Simulation summary

formula & space group & system & theory & remark & result & experimental value \\
\hline
ordered Hf$_{0.5}$Zr$_{0.5}$B & P4/mmm, No. 123 & - & PBE & without LO-TO splitting & highest phonon wavenumber at q = 0 (without LO–TO splitting) 542 1/cm & - \\
ordered GaP$_{0.75}$As$_{0.25}$ & Amm2, No. 38 & - & PBE & doubtful & conduction-band effective mass 0.17 mₑ & - \\
InScYN$_{3}$ & C2/m, No. 12 & C2/m order with 71% unlike pairs & SevenNet-0 (machine-learned potential) & - & formation energy per atom -1.14 eV per atom & - \\
T′-CuLa$_{2}$O$_{4}$ & - & on the lattice of La2PdO4 & PBEsol & doubtful & DOS within ~0.2 eV of E$_{F}$ 0.142 states/eV per atom & - \\
Ga$_{2}$ZnTi & P4/mmm, No. 123 & +1% uniaxial strain along [001] & PBEsol & - & DOS within ~0.2 eV of E$_{F}$ 0.306 states/eV per atom; ⟨v$_{F}$⟩ 6.355 10⁵ m/s & - \\
ordered Ti$_{0.5}$Zr$_{0.5}$Te$_{2}$ & P2/m, No. 10 & - & SCAN & - & DOS within ~0.2 eV of E$_{F}$ 0.321 states/eV per atom & - \\
GeSb$_{2}$S$_{4}$ & I$\bar{4}$m2, No. 119 & - & LDA & without LO-TO splitting & highest phonon wavenumber at q = 0 (without LO–TO splitting) 225 1/cm & - \\
CdMnTe2 & Pmmm & +1.2% shear strain between [010] and [100] & PBEsol & - & largest atomic spin magnetic moment 3.993 μ_B; strain energy E$_{s}$ 0.458 meV per atom; shear stress τ 0.505 GPa & - \\
CsCl-type WTa & - & - & PET-MAD-S 1.6 (machine-learned potential) & - & θ$_{D}$ from the mean sound velocity 234.2 K & - \\
Ga$_{2}$W$_{3}$Hf$_{3}$ & R32, No. 155 & - & PBE & - & DOS within ~0.2 eV of E$_{F}$ 1.050 states/eV per atom & - \\
Cu$_{4}$MgO$_{5}$ & R$\bar{3}$m, No. 166 & - & PBE & - & average volume per atom 9.6 Å³ per atom & - \\
SnSi6C7 & R3m & +3% uniaxial strain along [11-20] & PBE & - & average volume per atom 11.5 Å³ per atom & - \\
InSbS$_{3}$ & C2/m, No. 12 & - & HSE06@PBE & - & computed lowest direct band-gap energy E$_{dir}$ 1.941 eV & - \\
LaCuOSe & P4/nmm & -2.4% biaxial strain in the (001) plane, other dimensions held & HSEsol & - & computed electronic band gap 2.58 eV & unstrained LaCuOSe (P4/nmm): band gap 2.8 eV (powder, diffuse reflectance absorption edge) \\
NiPd$_{2}$TiSi$_{4}$ & Pm, No. 6 & - & LDA & doubtful: it includes the strain energy of another functional's geometry & formation energy per atom -0.53 eV per atom & - \\
ZnCdCu$_{2}$O$_{4}$ & P4/mmm, No. 123 & - & r²SCAN & without LO-TO splitting & highest phonon wavenumber at q = 0 (without LO–TO splitting) 582 1/cm & - \\
Li6CoCl8 & Fm-3m & - & PBEsol & - & average volume per atom 17.4 Å³ per atom & volume 17.99 Å³/atom (diffraction) \\
AlLuLa$_{2}$O$_{6}$ & P$\bar{6}$m2, No. 187 & - & PBEsol0 & - & computed lowest direct band-gap energy E$_{dir}$ 5.729 eV & - \\
SnPtS4 & P2/m & - & PBE+D3(BJ) & - & bulk modulus B$_{0}$ 45 GPa & - \\
B2 CoGa & Pm-3m & +0.8% uniaxial strain along [111] & WC & - & computed electronic band gap 0.00 eV & - \\
W$_{3}$Al & Fm$\bar{3}$m, No. 225 & - & PBE & - & DOS within ~0.2 eV of E$_{F}$ 0.800 states/eV per atom; ⟨v$_{F}$⟩ 4.867 10⁵ m/s & - \\
ideal β-cristobalite GeO$_{2}$ & - & - & revPBE & - & average volume per atom 22.1 Å³ per atom & GeO2 (P42/mnm): volume 9.21 Å³/atom (diffraction) \\
ordered Hf$_{0.25}$Zr$_{0.75}$O$_{2}$ & C222, No. 21 & - & LDA & doubtful & orientationally averaged effective hole mass (harmonic average) 1.146 mₑ & - \\
Al$_{3}$Hf$_{3}$C$_{5}$ & P6$_{3}$/mmc, No. 194 & - & PET-OMat-S (machine-learned potential) & - & average volume per atom 12.0 Å³ per atom & - \\
Al$_{5}$Ni$_{3}$ & P4/mmm, No. 123 & - & LDA & doubtful: the k-mesh, or the interpolation on it, may be too coarse & DOS within ~0.2 eV of E$_{F}$ 0.284 states/eV per atom & - \\
NiFeBa$_{4}$O$_{8}$ & Pc, No. 7 & - & CHGNet 0.3.0 (machine-learned potential) & - & lowest zone-center optical phonon frequency (negative if imaginary) 35.79 1/cm & - \\
KH2PO3Se & Cm & - & PBEsol & without LO-TO splitting & highest phonon wavenumber at q = 0 (without LO–TO splitting) 2296 1/cm & - \\
Ni$_{4}$PdMnFe$_{2}$ & Pmmm, No. 47 & - & PET-OMat-S (machine-learned potential) & not the ground state & shear modulus (VRH average) 71.26 GPa; polycrystalline Young's modulus (Hill) 185.8 GPa & - \\
SnSSe & Cc, No. 9 & -1.6% uniaxial strain along [010] & PBEsol & - & orientationally averaged effective hole mass (harmonic average) 0.414 mₑ; strain energy E$_{s}$ 0.235 meV per atom; uniaxial tensile stress (negative in compression) -0.135 GPa & - \\
ordered Si$_{0.5}$Ge$_{0.5}$ & P3m1, No. 156 & at 2 GPa & PET-OMAD-S (machine-learned potential) & - & lowest zone-center optical phonon frequency (negative if imaginary) 57.17 1/cm & - \\
Al$_{2}$GaCaAs & P3m1, No. 156 & - & PBE & - & DOS within ~0.2 eV of E$_{F}$ 0.225 states/eV per atom & - \\
rutile-type IrO$_{2}$ & - & -3% uniaxial strain along [110], other dimensions held & r²SCAN & - & lowest zone-center optical phonon frequency (negative if imaginary) 157.9 1/cm & - \\